Crystal & Symmetry & System & Theory & Remark & Volume [Å³/atom] & measured \\
\hline
cotunnite-type PbBr2 & Pnma & - & rVV10 & - & 31.4 & volume = 30.34 Å³/atom (diffraction) \\
ferroelectric NaNO$_{2}$ & - & r2SCAN-optimized structure & AFQMC & in a supercell of 12 atoms, carried to the infinite crystal by the RPA & 12.9 & volume = 13.83 Å³/atom (diffraction) \\
trigonal Ce$_{2}$O$_{3}$ & P$\bar{3}$m1, no. 164 & - & r2SCANh & - & 15.8 & Ce2O3 (P321): volume = 15.80 Å³/atom (diffraction) \\
cubic Eu & Im$\bar{3}$m, no. 229 & - & rVV10 & - & 39.0 & - \\
KInSe2 & C2/c & - & BLYP & - & 35.7 & volume = 31.17 Å³/atom (diffraction) \\
α-Sm & - & - & r2SCANh & - & 35.2 & volume = 33.12 Å³/atom (diffraction) \\
Ca4LaO(BO3)3 & Cm & - & vdW-DF-cx & - & 12.8 & volume = 13.01 Å³/atom (diffraction) \\
tetragonal GdAg$_{2}$ & I4/mmm, no. 139 & - & r2SCAN0 & - & 21.9 & volume = 21.84 Å³/atom (diffraction) \\
cubic UN & Fm$\bar{3}$m, no. 225 & - & OFR2 & - & 14.1 & volume = 14.56 Å³/atom (diffraction) \\
cubic GdB$_{6}$ & Pm$\bar{3}$m, no. 221 & - & LDA & - & 9.5 & volume = 9.93 Å³/atom (diffraction) \\
orthorhombic Cs$_{2}$HgSn$_{3}$Se$_{8}$ & P2$_{1}$2$_{1}$2$_{1}$, no. 19 & - & vdW-DF3-opt2 & - & 33.0 & volume = 33.20 Å³/atom (293 K, diffraction) \\
cubic CeSn$_{3}$ & Pm$\bar{3}$m, no. 221 & - & HSEsol & - & 25.9 & volume = 26.14 Å³/atom (diffraction) \\
o-TbMnO$_{3}$ & - & - & PBE & - & 11.6 & volume = 11.43 Å³/atom (diffraction) \\
Hf$_{2}$InC MAX phase & P6$_{3}$/mmc, no. 194 & - & RPBE & - & 18.2 & - \\
defect chalcopyrite HgIn$_{2}$Te$_{4}$ & - & - & vdW-DF2 & - & 40.6 & volume = 33.81 Å³/atom (diffraction) \\
cubic GaAs & - & r2SCAN-optimized structure & AFQMC & in a supercell of 8 atoms, carried to the infinite crystal by the RPA & 22.5 & volume = 22.59 Å³/atom (diffraction) \\